NaC (sodium carbide) (Immm); DFT (LDA); theoretical band gap 3.68 eV
orthorhombic perovskite neodymium scandate; HISS; theoretical band gap 6.66 eV [measured: NdScO3 (Pnma): band gap 5.52 eV (film, ellipsometry)]
CsYCdBr₆ (P312); DFT-HSE06; theoretical band gap 4.56 eV
La₃CuO₆, (110) surface slab, ca. 10 Å thick, in the ordered crystal's own setting; DFT-r2SCAN; theoretical band gap 0.96 eV